tetragonal CaRh2GaSi [I4mm, no. 107]; PBEsol+DMFT; largest lasting moment of a d shell in the paramagnet: 0.011 μB; largest instantaneous moment of a d shell: 1.136 μB; mass enhancement of the quasiparticles: 1.042
gallium antimonide, strained +4.5% in shear between [110] and [001]; vdW-DF2; energy relative to the unstrained cell: 5.208 meV/atom; shear stress: 1.110 GPa
monoclinic Mn4S3Te [Cm, no. 8], in the Cd4S3Te lattice; r2SCAN meta-GGA; mean distance to the nearest neighbour: 2.566 Å; mean distance from the Mn site to its 4 nearest neighbours: 2.623 Å
orthorhombic Si2GeSn [Pmm2, no. 25]; DFT-LDA; density of states within about 0.2 eV of the Fermi level: 0.075 states/eV per atom
AlPd2Cu [Fm-3m]; HSE06 hybrid DFT; calculated band gap: 0.00 eV
trigonal InGa2Al3P6 [P3m1, no. 156]; r2SCAN meta-GGA; density: 3.388 g/cm³; mean distance to the nearest neighbour: 2.384 Å; lattice constant a: 3.905 Å; lattice constant c: 19.34 Å; mean distance from the P site to its first shell of neighbours: 2.395 Å
tetragonal TiZnIr2 [P4/mmm, no. 123]; PET-OMAD-S (machine-learned potential); volume: 13.9 Å³/atom
orthorhombic Mg3CaO4 [Pmmm, no. 47]; r2SCAN meta-GGA; formation energy: -2.98 eV/atom
monoclinic Ge2TeS2Se [Cm, no. 8]; rVV10; density: 3.857 g/cm³; mean distance to the nearest neighbour: 2.368 Å; lattice constant a: 11.06 Å; lattice constant b: 6.178 Å; lattice constant c: 6.160 Å; β of the conventional cell: 121.7 °
Cd3Zn4Se7 [R3m], +1% biaxial strain in the (0001) plane; HSE06 hybrid DFT; calculated band gap: 1.72 eV
Sb3P [P-1]; HSE06+D3(BJ); density of states within about 0.2 eV of the Fermi level: 0.059 states/eV per atom
tetragonal IrSn2 [P4_2/mnm, no. 136]; optB86b-vdW; volume: 25.0 Å³/atom; vs measured: IrSn2 (Fm-3m): volume = 21.22 Å³/atom (diffraction)